DFT results

Lu₂Ca₂LiNaSi₂O₈F₄ (Fdd2, No. 43) by PBE0 → net magnetic moment μ 0.00 μB per atom
gallium aluminum antimonide GaAl₅Sb₆ (P31m, No. 157) by r2SCAN meta-GGA → net magnetic moment μ 0.00 μB per atom
lithium calcium oxide Li₂CaO₂ (P3̄m1, No. 164) by r2SCAN meta-GGA → net magnetic moment μ 0.00 μB per atom
tantalum rhenium oxide TaReO₆ (P2₁, No. 4) by BEEF-vdW → net magnetic moment μ 0.00 μB per atom
VMnCo3Si (R3m) by r2SCAN meta-GGA → net magnetic moment μ 1.02 μB per atom
K₈H₃O (R3̄m, No. 166) by r2SCAN+rVV10 → net magnetic moment μ 0.04 μB per atom
Cd3ZnP8 (P21) by r2SCAN meta-GGA → net magnetic moment μ 0.00 μB per atom
vanadium ruthenium osmium telluride V₂Ru₂OsTe (I4̄m2, No. 119) by r2SCAN meta-GGA → net magnetic moment μ 0.00 μB per atom
LiCa3SiS3 (I-43m) by r2SCAN meta-GGA → net magnetic moment μ 0.00 μB per atom
VSrTeO₆ (P312, No. 149) by r2SCAN meta-GGA → net magnetic moment μ 0.00 μB per atom
Zn(NH2)2 (I-42d) by HSE06 hybrid DFT → net magnetic moment μ 0.00 μB per atom
barium iridate (BaIrO₃) (P6₃cm, No. 185) by r2SCAN meta-GGA → net magnetic moment μ 0.03 μB per atom; vs experiment: BaIrO3 (9-layer polytype, C2/m): saturation moment per atom = 0.006 μB (5 K, magnetisation)
actinium aluminum nitride Ac₃AlN (Pm3̄m, No. 221) by r2SCAN meta-GGA → net magnetic moment μ 0.00 μB per atom
copper tungsten oxide Cu₂W₂O₇ (P2₁/c, No. 14) by r2SCAN meta-GGA → net magnetic moment μ 0.00 μB per atom
Zn₁₂Cd₆Mg₁₁GeSe₃₀ (P1, No. 1) by HSEsol → net magnetic moment μ 0.00 μB per atom
yttrium aluminum selenide Y₄AlSe₃ (Pm3̄m, No. 221) by r2SCAN meta-GGA → net magnetic moment μ 0.00 μB per atom